Calculated properties

Crystal  Space group  System  Functional  Remark  Result  expt.
Pb2STe  R-3m  -  PBEsol  without LO-TO splitting  maximum zone-center phonon frequency (no LO-TO splitting) 212 1/cm  -
Ti2Pt2GeSn  R3m  -  r2SCAN+D3(BJ)-ATM  -  static dielectric constant 23.2  -
InGaAlSb₃  Imm2  -  LDA  -  formation enthalpy -0.14 eV per atom  -
MoGeSi  I4mm  -  PBEsol  -  intrinsic resistivity at 300 K 19.4 μΩ·cm  -
Mo₃Cu  Immm  -  HSE06  -  density of states N(E) averaged over approximately EF ± 0.2 eV 0.599 states/eV per atom; Fermi velocity averaged over the Fermi surface 5.176 10⁵ m/s  -
C₃ClN  P2₁/m  -  rVV10  -  calculated minimum vertical band gap 3.598 eV  -
BiSbSeTe₂  P2/m  +1.5% uniaxial strain along [010], other dimensions held  r2SCAN+D3(BJ)  -  nearest-neighbor distance averaged over all atoms 3.005 Å; minimum first-shell distance around Bi 3.049 Å; first-shell Bi bond distance (max.) 3.072 Å  -
V₈Ir  I4/mmm  -  PBEsol  -  second-order elastic constant C33 332.4 GPa; second-order elastic constant C44 59.96 GPa; isotropic Poisson ratio (VRH) 0.369; polycrystalline longitudinal sound velocity 6.022 km s⁻¹; speed of sound (shear waves, polycrystal) 2.741 km s⁻¹; elastic-constant Debye temperature TD 391.6 K  -
SiH₃Br  Cmc2₁  -  LDA  -  mean atomic volume 14.7 A^3/atom  -
Ti4IrRh  P4/mmm  -  HSE06  -  formation enthalpy -0.81 eV per atom  -
PbHfO3  R3m  -2.25% biaxial strain in the (0001) plane, other dimensions held  r²SCAN  -  total energy per atom referenced to zero strain 18.82 meV per atom; mean biaxial stress (tension positive) -9.505 GPa  -
wurtzite GaAs  P63mc  +1.5% biaxial strain in the (11-20) plane  LDA  -  mean atomic volume 22.5 A^3/atom  unstrained GaAs (F-43m): volume = 22.59 Å³/atom (diffraction)
ZrHf₂S₂Se₄  C2  -  LDA  doubtful  CBM effective mass 0.50 m0  -
NbIrCuAl  F-43m  -  PBEsol  -  density of states N(E) averaged over approximately EF ± 0.2 eV 0.238 states/eV per atom; Fermi velocity averaged over the Fermi surface 1.760 10⁵ m/s  -
CaScPt₂Al  I-4m2  -  PBEsol  -  formation enthalpy -1.00 eV per atom  -
BaCu2Sn  R-3m  -  HSE06  without LO-TO splitting  maximum zone-center phonon frequency (no LO-TO splitting) 182 1/cm  -
Ir₂RhZn  I-4m2  -  PBEsol  -  elastic-constant Debye temperature TD 385.1 K  -
HfPtSi  P-62m  -  WC  doubtful: it includes the strain energy of another functional's geometry  energy difference ΔE with respect to the F-43m phase -52.21 meV per atom  -
NaLi3Se2  P-4m2  -  r²SCAN  doubtful  CBM effective mass 0.42 m0  -
AgLaPt  P4/nmm  -  PBEsol  -  formation enthalpy -0.75 eV per atom  -
Ga₃Al₃N₅As  P3m1  -  WC  doubtful: it includes the strain energy of another functional's geometry  formation enthalpy -0.85 eV per atom  -
Ca4Zr3O10  I4/mmm  -  MACE-MPA-0 (machine-learned potential)  -  mean atomic volume 14.6 A^3/atom  -
CsTlK₂I₄  P2/m  -  HSE06  -  mean distance between the thallium site and the 6 closest atoms 3.652 Å  -
Mg₂AgZn₂Hg  C2/m  +2.25% biaxial strain in the (001) plane  PBEsol  -  mean atomic volume 18.5 A^3/atom  -
CsRb₂BiF₆  R3  +0.5% biaxial strain in the (0001) plane  r²SCAN  without LO-TO splitting  maximum zone-center phonon frequency (no LO-TO splitting) 426 1/cm  -
Ta₂Ru₃VN₆  P-6m2  -  PBEsol  -  density of states N(E) averaged over approximately EF ± 0.4 eV 0.785 states/eV per atom  -
Cs₂MgI₄  I4/mmm  -  EV93  -  mean high-frequency relative permittivity 3.204; zero-frequency electronic refractive index (directional average) 1.790; birefringence (ne − no) -0.032  -
MgYPd2  P4/mmm  -  PBEsol  -  density of states N(E) averaged over approximately EF ± 0.2 eV 0.402 states/eV per atom; Fermi velocity averaged over the Fermi surface 6.683 10⁵ m/s; shear modulus (VRH average) 34.20 GPa; E_VRH 92.08 GPa; second-order elastic constant C11 124.6 GPa; second-order elastic constant C12 82.76 GPa  -
TiCrC₂  R3m  -  r2SCAN+rVV10  -  formation enthalpy -0.40 eV per atom  -
Ir₃Si₂Al  P4/mmm  -  r2SCAN+SOC  -  mean atomic volume 13.3 A^3/atom  -
Rb2NaTiOF5  I4mm  -  AM05  -  mean atomic volume 15.8 A^3/atom  -
LuWN₃  Ama2  -  LDA  doubtful: it includes the strain energy of another functional's geometry  formation enthalpy -1.26 eV per atom  -